Simulation summary

r²SCAN predicts that monoclinic Sc2LaBaTlSe2S4 [Cc] has an incompressibility of 48 GPa.
r²SCAN gives hexagonal Zr3HfMg2N6 [P6_3/mmc] an incompressibility of 211 GPa.
r²SCAN predicts that CaV2O6 [P-3] has an incompressibility of 81 GPa. As measured, CaV2O6 (C2/m) has a bulk modulus of 49.1 GPa (powder, high-pressure synchrotron X-ray diffraction).
r2SCAN+U gives orthorhombic CrF3 [Cmcm] an incompressibility of 45 GPa. Measurements on CrF3 (R-3c) find a bulk modulus of 29.2 GPa (high-pressure neutron powder diffraction).